C15 Co2Hf (space group Fd-3m, cubic)
functional: LAK
formation energy from the elements: -0.16 eV/atom
observed: formation enthalpy = -118 kJ/mol (by direct synthesis calorimetry)

CdGeP2 chalcopyrite
functional: r²SCAN+rVV10
formation energy from the elements: -0.16 eV/atom
observed: formation enthalpy = -97.2 kJ/mol

beta-AgI (space group P63mc, hexagonal)
functional: vdW-DF2
formation energy from the elements: -0.32 eV/atom
observed: formation enthalpy = -62 kJ/mol (hexagonal, 298 K)

BiBa6B3S12 (space group P21/c, monoclinic)
functional: MS2
formation energy from the elements: -1.56 eV/atom